First-principles data

Calculations on BaGaSnH in P3m1 with G0W0 with spin-orbit coupling yield a calculated band-gap energy of 0.66 eV.
With r2SCAN+rVV10, we obtain for Ruddlesden-Popper Rb3Cd2Cl7 a calculated band-gap energy of 3.22 eV.
When TlScS2 (P63/mmc) is measured, the band gap is 1.51 eV (optical). With hybrid DFT (HSE06), we obtain for TlScS2 in P6_3/mmc a calculated band-gap energy of 1.08 eV.
With DFT (r2SCAN), we obtain for CsKZrF6 in F-43m a calculated band-gap energy of 7.83 eV.
Calculations on BaSi5 in P6/mmm with DFT (PBEsol) yield a calculated band-gap energy of 0.00 eV.
With DFT (r2SCAN), we obtain for LiGa2 in Pmma a calculated band-gap energy of 0.00 eV.
As measured, SiO2 (P42/mnm) has an optical gap of 8.75 eV (single crystal, 290 K, optical absorption threshold). Calculations on rutile-type silicon dioxide with hybrid DFT (HSE06) yield a calculated band-gap energy of 7.66 eV.
Calculations on Li2PdIn in F-43m with DFT-LDA yield a calculated band-gap energy of 0.00 eV.